First-principles data

| Formula | Symmetry | Case | Functional | Remark | Result | experimental value |
|---|---|---|---|---|---|---|
| hexagonal MgAuIn(0001) surface | P-62m, no. 189 | - | r²SCAN | - | surface energy per unit area 0.76 J/m² | - |
| rhombohedral Fe3Co4Ga | R-3m, no. 166 | - | r²SCAN | - | ΔH_f -0.25 eV/atom | - |
| tetragonal CaZr2Ir2 | I4/mmm, no. 139 | - | r²SCAN | - | calculated density 9.00 g/cm^3; ΔE vs. competing phases 1 meV per atom; crystal binding energy relative to isolated atoms 6.31 eV/atom; D(E_F) 0.70 per eV per atom | - |
| orthorhombic Ba6NiAg2 | Amm2, no. 38 | - | r2SCAN+rVV10 | - | calculated density 5.26 g/cm^3; ΔE vs. competing phases 95 meV per atom; crystal binding energy relative to isolated atoms 2.75 eV/atom; D(E_F) 0.83 per eV per atom | - |
| orthorhombic Ca2GaSn | Amm2, no. 38 | - | r²SCAN | - | cell volume per atom 28.2 Å³ per atom | - |
| orthorhombic HfTi2C | Cmmm, no. 65 | - | the Boltzmann equation for a metal (on r2SCAN's electron-phonon coupling, with PBEsol's spin-orbit correction) | - | r2SCAN electron mean free path at 300 K, including any spin-orbit correction 4.3 nm; intrinsic (phonon-limited) resistivity ρ_e-ph at T = 300 K (r²SCAN plus SOC correction, if any) 32.21 μΩ-cm; r2SCAN resistivity of a square wire of width 8 nm at 300 K, including any spin-orbit correction 40.5 μΩ-cm; electron transport relaxation time τ_tr at 300 K (Drude model, r2SCAN, incl. any SOC correction) 10.6 fs; resistivity anisotropy ρ_max/ρ_min 1.48; lowest principal resistivity ρ_min at 300 K (phonon scattering only) 28.74 μΩ-cm | - |
| trigonal CaAl2Ge2 | P-3m1, no. 164 | - | GGA-PBEsol | - | total magnetic moment per atom 0.00 μB/atom | - |
| tetragonal ZnCo3Fe8O16 | P-4m2, no. 115 | - | r2SCAN+U | - | total magnetic moment per atom 1.11 μB/atom | - |
| SrWN3 | P21/c | - | r2SCAN+rVV10 | - | B_0 57 GPa | - |
| cubic ReSi | P213, no. 198 | - | r²SCAN | - | cell volume per atom 13.6 Å³ per atom | volume 13.61 Å³/atom (diffraction) |
| cubic Ta3Al2C | P4132, no. 213 | - | r²SCAN | - | calculated density 11.51 g/cm^3; ΔE vs. competing phases -3 meV per atom; crystal binding energy relative to isolated atoms 6.94 eV/atom; D(E_F) 0.28 per eV per atom | - |
| orthorhombic ZrSnO4 | Cmmm, no. 65 | - | Boltzmann equation in r2SCAN | - | relative coherence contribution to the lattice thermal conductivity at 300 K (BTE, r2SCAN) 1.23 %; κ_ph anisotropy ratio (max/min, 300 K, r2SCAN-BTE) 1.62; r2SCAN BTE phonon thermal conductivity κ_ph in the direction of poorest heat conduction at 300 K 24.23 W/mK; mean relative spectral width of the phonon modes at 300 K from Boltzmann transport theory at the r²SCAN level 1.28 %; average lattice thermal conductivity at 300 K from the Boltzmann transport equation with r2SCAN 29.77 W/mK | - |
| CaSn3 | Pm-3m | - | GGA-PBEsol | - | ω_ln 9.7 meV; clean-limit London penetration depth 46 nm; clean-limit coherence length 6155 nm; λ × mean-squared phonon energy 53 meV² | - |
| rhombohedral Sr2CuO2Cl | R-3m, no. 166 | - | r2SCAN+U+rVV10 | - | total magnetic moment per atom 0.00 μB/atom | - |
| hexagonal Cd(OH)Cl | P63mc, no. 186 | - | r2SCAN+D4 | - | calculated direct gap E_g^dir 3.14 eV | - |
| α-Tb2S3 | - | wavelength: 950, thickness: 2000, diameter: 20, bias: 3, gap: HSE06, bands: semilocal | AMSET (on r2SCAN's bands) | - | electron drift mobility in the photodiode 66.0 cm²/(V s); mobility μ_p of holes in the photodiode material 27.3 cm²/(V s) | - |
| orthorhombic Cu2ZnIn2S5 | C2221, no. 20 | - | DD-r2SCANH with spin-orbit coupling | - | difference between the lowest direct and fundamental band gaps (E_dir − E_g) in DD-r2SCANH 0.00 eV | - |
| monoclinic La2Ir2Ge | C2/c, no. 15 | - | r²SCAN | - | calculated density 11.05 g/cm^3; ΔE vs. competing phases 21 meV per atom; crystal binding energy relative to isolated atoms 6.06 eV/atom; D(E_F) 0.57 per eV per atom | - |
| BaHgSn | P63/mmc | - | r2SCAN+rVV10 | - | cell volume per atom 33.3 Å³ per atom | volume 33.17 Å³/atom (diffraction) |
| orthorhombic Ca3Zn | Cmcm, no. 63 | - | r²SCAN | - | calculated density 2.25 g/cm^3; ΔE vs. competing phases -1 meV per atom; crystal binding energy relative to isolated atoms 2.07 eV/atom; D(E_F) 0.96 per eV per atom | density 2.2 g/cm³ (Re3B type, X-ray density, X-ray diffraction) |
| Pr3Sn5 | Cmcm | - | anisotropic Eliashberg theory in r2SCAN | - | Tc within anisotropic Migdal-Eliashberg theory at the r2SCAN level 5.6 K | - |
| monoclinic Mn2Te3O8 | C2/c, no. 15 | - | r²SCAN | - | ΔH_f -1.40 eV/atom | - |
| spinel CdRh2O4(100) surface | - | terminated at a different atomic plane | r²SCAN | may be polar | surface energy per unit area 1.72 J/m² | - |
| orthorhombic MgGa2SiN4 | Pmn21, no. 31 | - | r²SCAN | - | total magnetic moment per atom 0.00 μB/atom | - |